First-principles data

CsCl-type SiRu; r2SCAN+SOC (remark: doubtful); N(E) within ~0.2 eV of E$_F$: 0.101 states/eV per atom
Ta3W4Ag (Pm), +1% uniaxial strain along [010]; GGA-PBE; N(E) within ~0.2 eV of E$_F$: 0.708 states/eV per atom; strain energy E$_s$: 1.063 meV/atom; uniaxial stress σ (positive in tension): 2.160 GPa
cubic Fe (elemental iron) (Im-3m, #229); r²SCAN (remark: doubtful); V/N: 11.8 Å3/atom [observed: volume = 11.78 Å³/atom (diffraction)]
HfW (R-3m); GGA-PBE; calculated energy gap: 0.00 eV
orthorhombic Sn$_2$Si$_3$Ge$_5$ (Imm2, #44), (001) plane strained biaxially by +1%; GGA-PBE; V/N: 25.1 Å3/atom
orthorhombic PtPdSi (Amm2, #38), (001) plane strained biaxially by +0.8%; GGA-PBEsol; N(E) within ~0.2 eV of E$_F$: 0.219 states/eV per atom; strain energy E$_s$: 1.026 meV/atom; direction-averaged in-plane stress σ$_{ip}$ (positive for tension): 1.493 GPa
orthorhombic HgCdSeTe (Amm2, #38), keeping the HgZnSeTe lattice; GGA-PBEsol; N(E) within ~0.2 eV of E$_F$: 0.247 states/eV per atom; average band velocity magnitude at E$_F$: 6.807 10⁵ m/s
In6Se5S, sheet; GGA-PBEsol; calculated energy gap: 1.68 eV
Sn3SiO8 (C2); GGA-PBEsol; calculated minimum direct band gap: 2.061 eV
orthorhombic Hf$_2$ZrMoO$_8$ (Amm2, #38); TPSS; m$_h$* (harmonic average over directions): 1.762 m0; maximum spin magnetic moment on a single atom: 1.712 Bohr magnetons
thortveitite-type cadmium pyrovanadate; PBE+U; maximum spin magnetic moment on a single atom: 0.000 Bohr magnetons
tetragonal Ba$_2$RuNbO$_6$ (P4/mmm, #123); GGA-PBE; lattice constant a: 4.102 angstrom; unit-cell parameter c: 8.100 angstrom; theoretical density: 6.879 g/cm³; average nearest-neighbor distance: 2.175 angstrom; d$_{min}$(O–first shell): 1.969 angstrom; longest O–X distance (X = first-shell neighbor): 2.081 angstrom
wurtzite carborundum, (0001) plane strained biaxially by +1%; GFN1-xTB (tight binding); strain energy E$_s$: 3.400 meV/atom; direction-averaged in-plane stress σ$_{ip}$ (positive for tension): 4.730 GPa
tetragonal BaMnPBi (I4/mmm, #139); GGA-PBE; formation enthalpy: -0.64 eV/atom
Zr10Al6O (P-31m), -3.6% biaxial strain in the (11-20) plane, other dimensions held; GGA-PBE (remark: doubtful); strain energy E$_s$: 41.76 meV/atom
AsNbS$_4$, sheet; r²SCAN (remark: doubtful: it includes the strain energy of another functional's geometry); formation enthalpy: -0.43 eV/atom